DFT results

When undoped Al2SiO5 (Pnma) is measured, the band gap is 9.1 eV (single crystal, XPS valence edge plus core-level electron energy loss onset). When neutral antisite Si on the Al sublattice (Si_Al) (6-fold site) in sillimanite (Al2SiO5) (Pnma, No. 62) (32 atoms per supercell) is calculated with BLYP, the computed widest gap near the Fermi level is 5.065 eV and the computed gap between filled and empty levels is 0.000 eV.

We ran HSE06@PBE on W on the Mo site (W_Mo) in a sheet of molybdenum disulfide (MoS2) (sublattice concentration 1/12) and found that its computed widest gap near the Fermi level is 2.246 eV and its computed gap between filled and empty levels is 2.246 eV.

In experiments on undoped HfO2 (phase not stated), the band gap is 5.6 eV. When Ta on the Hf site (Ta_Hf) in tetragonal hafnium oxide (sublattice concentration 1/8) is calculated with DFT-HSE06, the computed widest gap near the Fermi level is 3.955 eV, the computed gap between filled and empty levels is 1.461 eV, the net spin moment of the cell is 1 μB and the largest spin moment on one atom is 0.744 μB.

We ran DFT-HSE06 on N on the O site (N_O) (next to 1 Ti) in tetragonal PZT 50/50 (Pb2ZrTiO6) (P4mm, No. 99) (x_N = 16.7%) and found that its computed widest gap near the Fermi level is 1.519 eV, its computed gap between filled and empty levels is 0.000 eV, its net spin moment of the cell is 1 μB and its largest spin moment on one atom is 0.611 μB.

When Ge on the Ga site (Ge_Ga) in a sheet of GaInS2 (x_Ge = 25%) is calculated with DFT-r2SCAN, the computed widest gap near the Fermi level is 1.047 eV and the computed gap between filled and empty levels is 0.000 eV.

When a neutral Cd-on-Se antisite (next to 1 Cd and 3 Zn) in Cd3ZnS2Se2 (P3m1) (32-atom cell) is calculated with HSE06@PBE, the computed widest gap near the Fermi level is 1.224 eV and the computed gap between filled and empty levels is 0.409 eV.

We ran DFT-PBE on HfSeS (Cm) and found that its computed widest gap near the Fermi level is 0.620 eV and its computed gap between filled and empty levels is 0.620 eV.

We ran HSEsol on a neutral In vacancy in ScInO3 (R-3) (40-atom cell) and found that its computed widest gap near the Fermi level is 2.709 eV, its computed gap between filled and empty levels is 1.785 eV, its net spin moment of the cell is 3 μB and its largest spin moment on one atom is 0.648 μB.

We ran B3LYP+D3(BJ)-ATM on orthorhombic Ti2ZrHfO8 (Cmm2, No. 35) and found that its computed widest gap near the Fermi level is 4.170 eV and its computed gap between filled and empty levels is 4.170 eV.

In the lab, undoped In2Ge2O7 (C2/m) shows a band gap of 4.43 eV. We ran PBE+D3(BJ) on Sn on the In site (Sn_In) in pyrochlore indium germanate (sublattice concentration 1/8) and found that its computed widest gap near the Fermi level is 0.904 eV and its computed gap between filled and empty levels is 0.000 eV.

We ran HSEsol on Sb on the Te site (Sb_Te) in trigonal MoWS3Te (P3m1, No. 156) (sublattice concentration 1/4) and found that its computed widest gap near the Fermi level is 0.627 eV and its computed gap between filled and empty levels is 0.000 eV.

When Mo4S2SeTe5 (Pm) is calculated with PBE0@PBE, the computed widest gap near the Fermi level is 1.611 eV and the computed gap between filled and empty levels is 1.611 eV.

We ran GLLB-SC on GeSi2N4 (Cc) and found that its computed widest gap near the Fermi level is 5.141 eV and its computed gap between filled and empty levels is 5.141 eV.

When YScO3 (amorphous) is measured, the band gap is 6.0 eV (film). We ran DFT (LDA) on Cl on the O site (Cl_O) in rhombohedral YScO3 (R3c, No. 161) (x_Cl = 16.7%) and found that its computed widest gap near the Fermi level is 3.931 eV and its computed gap between filled and empty levels is 0.000 eV.

We ran DFT-PBEsol on PbMgSeTe (R3m) and found that its computed widest gap near the Fermi level is 0.426 eV and its computed gap between filled and empty levels is 0.426 eV.

We ran HSE06@PBE on rhombohedral GST124 (GeSb2Te4) (R3m, No. 160) and found that its computed widest gap near the Fermi level is 0.406 eV and its computed gap between filled and empty levels is 0.406 eV.

We ran DFT-HSE06 on orthorhombic In2ScY3N6 (Pmmm, No. 47) and found that its computed widest gap near the Fermi level is 1.366 eV and its computed gap between filled and empty levels is 1.366 eV.

We ran HSEsol on C on the N site (C_N) (site 4 of 6) in monoclinic AlGa2Sc3N6 (Cm, No. 8) (sublattice concentration 1/18) and found that its computed widest gap near the Fermi level is 1.728 eV, its computed gap between filled and empty levels is 1.156 eV, its net spin moment of the cell is 1 μB and its largest spin moment on one atom is 0.393 μB.

We ran DFT-HSE06 on As on the Te site (As_Te) (6-fold site) in a sheet of scandium(III) telluride (Sc2Te3) (x_As = 8.33%) and found that its computed widest gap near the Fermi level is 0.689 eV and its computed gap between filled and empty levels is 0.000 eV.

Measurements on undoped Si3N4 (P31c) find an optical gap of 5.6 eV (powder, diffuse reflectance edge). When Ge on the Si site (Ge_Si) (site 2 of 2) in alpha-silicon nitride (P31c, No. 159) (sublattice concentration 1/12) is calculated with PBE0@PBE, the computed widest gap near the Fermi level is 6.551 eV and the computed gap between filled and empty levels is 6.551 eV.

We ran DFT-PBE on trigonal Pb2K2PSb (P3m1, No. 156) and found that its computed widest gap near the Fermi level is 0.316 eV and its computed gap between filled and empty levels is 0.316 eV.

When tetragonal Ti2LaKO6 (P4/mmm, No. 123) is calculated with HSEsol, the computed widest gap near the Fermi level is 3.209 eV and the computed gap between filled and empty levels is 3.209 eV.

We ran PBE0 on P substituting for S in Ga2SeS (P-6m2) (1 in 8) and found that its computed widest gap near the Fermi level is 1.554 eV and its computed gap between filled and empty levels is 0.000 eV.

We ran PW91 on trigonal AlGaN2 (P3m1, No. 156) and found that its computed widest gap near the Fermi level is 2.791 eV and its computed gap between filled and empty levels is 2.791 eV.

When I on the S site (I_S) (6-fold site) in a sheet of antimony trisulfide (Sb2S3) (in-plane strain εxx = εyy = -0.5%, 3.7% I) is calculated with HSEsol (remark: doubtful: the k-mesh, or the interpolation on it, may be too coarse), the computed widest gap near the Fermi level is 0.959 eV, the net spin moment of the cell is 1 μB and the largest spin moment on one atom is 0.025 μB.

When Ga2Al5As5Sb2 (R3m) is calculated with HSE06@PBE, the computed widest gap near the Fermi level is 0.884 eV and the computed gap between filled and empty levels is 0.884 eV.

We ran PBEsol0 on antifluorite potassium sulfide and found that its computed widest gap near the Fermi level is 3.917 eV and its computed gap between filled and empty levels is 3.917 eV.

As measured, undoped AlH3 (R-3c) has an optical gap of 3.72 eV (powder, UV-vis diffuse reflectance absorption edge). We ran DFT-PBEsol on a neutral vacancy on the H sublattice (V_H) in β-aluminum hydride (64 atoms per supercell) and found that its computed widest gap near the Fermi level is 0.927 eV and its computed gap between filled and empty levels is 0.387 eV.

When a neutral vacancy on the Mn sublattice (V_Mn) in hexagonal MnK6O4 (P6_3mc, No. 186) (44 atoms per supercell) is calculated with WC, the computed widest gap near the Fermi level is 0.284 eV and the computed gap between filled and empty levels is 0.016 eV.

When Si on the Ga site (Si_Ga) in rhombohedral Al2GaInO6 (R3, No. 146) (sublattice concentration 1/4) is calculated with DFT (LDA), the computed widest gap near the Fermi level is 2.678 eV and the computed gap between filled and empty levels is 0.000 eV.

We ran BLYP+D3 on Zn on the Ca site (Zn_Ca) in tetragonal CaLu2S4 (I4_1/amd, No. 141) (sublattice concentration 1/4) and found that its computed widest gap near the Fermi level is 2.326 eV and its computed gap between filled and empty levels is 2.326 eV.

We ran DFT-HSE06 on In on the Mg site (In_Mg) (next to 1 S and 3 Se) in orthorhombic Mg3SSe2 (Imm2, No. 44) (sublattice concentration 1/15) and found that its computed widest gap near the Fermi level is 2.506 eV, its computed gap between filled and empty levels is 0.160 eV and its largest spin moment on one atom is 0.212 μB.